According to G₀W₀@r²SCAN, with spin-orbit coupling where it matters, at 300 K, zinc metagermanate ilmenite (start: r²SCAN, carriers: electrons) has a G0W0 electron density-of-states effective mass of 0.26 m₀.

At the RPBE level, a (11-20)-oriented surface of PtSeS (space group P3m1) (remark: on (11−20), C next to Pt, O to Se, at a higher saddle than the lowest, with the bond at 1.90 Å) shows a RPBE energy of the CO2 dissociation transition state relative to the gas-phase molecule and clean surface of 1.80 eV.

According to a fit to the RPA's screening (on r²SCAN's bands), Mg2Al2Se3S2 (space group P-3m1) has an inverse range of the dielectric screening of 1.21 Å⁻¹.

According to HSE06, CdZn3S4 (space group P-43m) has a theoretical smallest valence-to-conduction band separation at the same k-point of 2.99 eV. Experimentally, Cd0.25Zn0.75S (alloy, P63mc) has a band gap of 3.2 eV (film, optical absorption).

According to r²SCAN, the neutral zinc vacancy in ZnSiAsP (space group Cc) (remark: unsure) has a net moment change per monovacancy (ΔM_vac) of 0.00 Bohr magnetons.

At the r²SCANh level, SrMg12Zn23O36 (space group Cm) shows a theoretical Eg^SOC of 2.96 eV, a volumetric mass density of 4.76 g cm⁻³ and an energy above the convex hull of competing phases of 67 meV atom⁻¹.

At the r²SCAN level, CuMgInTe3 (space group P-4) shows an average volume per atom of 31.5 Å³ per atom.

According to r²SCAN, the (210) surface of YPtSi (space group Pnma) has a work function of 3.79 eV.

At the r²SCAN level, Y2MoO6 (space group P2_12_12_1) shows an average volume per atom of 12.9 Å³ per atom. When Y2MoO6 (C2/c) is measured, the volume is 12.70 Å³/atom (diffraction).

According to r²SCAN+rVV10, Ag2SnSeS2 (space group Cmc21) has an average volume per atom of 25.1 Å³ per atom.

At the PBE0 level, Y3InO6 (space group R-3) shows an average volume per atom of 14.4 Å³ per atom.

According to r²SCAN, a (3 3 1)-oriented surface of Ca2Pd6Sb (space group Fm-3m) has a work function of 4.08 eV.

According to r²SCAN, Zr3AlN (space group Cmcm) has an elongation of the equilibrium crystal shape of 1.01, a flatness of the minimum-surface-energy crystal shape of 1.05, a proportion of the equilibrium particle surface occupied by the dominant facet type of 29 %, an area-weighted mean surface energy from the Wulff construction of 1.98 J/m^2, an energy of formation of a 5 nm nanocrystal of -0.822 eV atom⁻¹ and a sphericity (Wulff construction) of 0.95.

According to r²SCAN, rhombohedral indium oxide has a net magnetic moment μ of 0.00 μ_B/atom.

According to r²SCAN+U+rVV10, LaNi4Sb3O12 (space group P1) has a maximum atomic magnetic moment μ_max of 1.68 Bohr magnetons, a saturation magnetic polarisation Js of 0.00 T and a min(E_non-FM) − EFM of -37 meV per magnetic atom.

According to r²SCAN, a (2 1 1)-oriented surface of Mo3Zn3N (space group Fd-3m) has a surface formation energy of 2.19 J/m^2.

At the the study of doping limits (r²SCAN, against HSE06's band edges) level, wurtzite gallium nitride (space group P6_3mc) shows an EC − EF at the n-type doping limit of -1.21 eV, a p-type pinning energy relative to the VBM of 0.14 eV and a lower of the n-type and p-type doping limits of -1.21 eV.

At the r²SCANh level, ordered Ag5Sn0.125Si0.875O4 (space group Cm) shows a theoretical energy gap of 1.47 eV.

According to r²SCANh, Zn16Si16As16P15N (space group C2) has a theoretical energy gap of 1.88 eV.

According to r²SCAN+rVV10, Ra2WO5 (space group Pnma) has an average volume per atom of 16.0 Å³ per atom.

At the r²SCAN level, K4Nb3O10 (space group I4/mmm) shows a volumetric mass density of 4.14 g cm⁻³, an energy above the convex hull of competing phases of 42 meV atom⁻¹, a cohesive energy of 5.57 eV atom⁻¹ and a Fermi-level density of states of 0.15 per eV per atom.

At the r²SCAN level, tetragonal spinel lithium zinc niobate shows an incompressibility of 125 GPa.

At the HSE06 level, PbTi(BO3)2 (space group R-3) shows a net magnetic moment μ of 0.00 μ_B/atom.

According to r²SCAN, Na8Cu5O10 (space group Cm) has an average volume per atom of 13.0 Å³ per atom.

At the GGA-PBEsol level, a (1 0 1)-oriented surface of ScPdGa (space group Pnma) shows a work function of 3.76 eV.

At the r²SCAN level, W15Ru48Al (space group Fmm2) shows a net magnetic moment μ of 0.00 μ_B/atom.

According to r²SCAN+U, Co8InO4(PO4)3F4 (space group P1) has an average volume per atom of 11.5 Å³ per atom.

At the r²SCAN level, TcCo5In2 (space group I4/mmm) shows an average volume per atom of 13.7 Å³ per atom.

According to r²SCAN, ordered Ba0.875Sr0.125W2O9Te (space group Cm) has a volumetric mass density of 6.63 g cm⁻³, an energy above the convex hull of competing phases of 2 meV atom⁻¹ and a cohesive energy of 5.81 eV atom⁻¹.

At the r²SCAN level, GdMgPd (space group P-62m) shows a volumetric mass density of 7.24 g cm⁻³, an energy above the convex hull of competing phases of -15 meV atom⁻¹, a cohesive energy of 3.92 eV atom⁻¹ and a Fermi-level density of states of 0.64 per eV per atom.

According to r²SCAN, the (112) surface of CeAu2Al2 (space group P4/nmm) has a work function of 3.87 eV.

According to RPBE, the (010) surface of LaRhH (space group Cmcm) has a ΔE_N (RPBE) of -0.23 eV.